Simulation summary

[PET-MAD-S 1.6 (machine-learned potential)] TaWSe4 (P-6m2), Sb substituting for W, 1 in 4 (remark: doubtful: it includes the strain energy of another functional's geometry): substitution energy = 3.52 eV
[DFT (r2SCAN)] TaNiGe (Pnma): density of states within about 0.4 eV of the Fermi level = 0.525 states/eV per atom
[MACE-MPA-0 (machine-learned potential)] CaNbO3 (Pnma), (001) surface, 8.2 Å film: surface energy = 1.02 J/m²
[TASK] h-YInO3, Gd_Y (site 2 of 2), 1-in-6 replacement: calculated widest gap near the Fermi level = 3.424 eV, calculated gap between filled and empty levels = 3.424 eV [lab value: undoped YInO3 (P63cm): band gap 3.8 eV (powder, diffuse reflectance edge)]
[DFT-PBEsol] BaIrGa2 (P63/mmc) (remark: without LO-TO splitting): highest zone-center phonon frequency = 202 cm⁻¹
[DFT-PBEsol] CdZn7O8 (P3m1), V_Zn^0 (site 6 of 7), 64-site supercell (remark: doubtful: the moment doesn't fit the electron count, so bands are partly filled on this k-mesh): net spin moment of the cell = 1.374 μB, largest spin moment on one atom = 0.288 μB
[AM05] CaWO4 (I41/a), Hf_Ca, x_Hf = 25% (remark: doubtful: the moment doesn't fit the electron count, so bands are partly filled on this k-mesh): net spin moment of the cell = 0.889 μB, largest spin moment on one atom = 0.669 μB
[DFT (r2SCAN)] C40 VSi2 (P6422): formation energy = -0.46 eV per atom [lab value: formation enthalpy -125.52 kJ/mol (298 K)]
[DFT-PBEsol] Ag2HfCl6, V_Ag^0 in a sheet, 36-site supercell: net spin moment of the cell = 0.994 μB, largest spin moment on one atom = 0.093 μB
[DFT (r2SCAN)] AlSiO3 (P-31m), (10-10) surface, 4.1 Å film: electron affinity = 2.21 eV
[DFT-PBEsol] Y2Rh3Si (P63/mmc), (10-10) facet, film 14.2 angstroms in thickness: surface energy = 1.87 J/m²
[vdW-DF] Ge2SbSe3 (P-1), In_Ge (3-fold site), 1-in-12 replacement: density of states within about 0.4 eV of the Fermi level = 0.244 states/eV per atom
[PBEsol+U] ReCr2O6 (P42/mnm), (100) facet, film 6.7 angstroms in thickness: largest spin moment on one atom = 3.073 μB
[PET-OMAD-S (machine-learned potential)] Pt3In (P63/mmc): formation energy = -0.33 eV per atom
[mBEEF] CsNaPb2Br6 (R3), Li_i^0, supercell size: 30 atoms, reference: pure elements (remark: doubtful: it includes the strain energy of another functional's geometry): formation energy = -0.56 eV
[DFT (r2SCAN)] YCuSi (P4/nmm), neutral Si vacancy, 24-atom cell: mean outward shift of the defect site's first shell of neighbours = 0.034 Å, largest shift of a host atom = 0.116 Å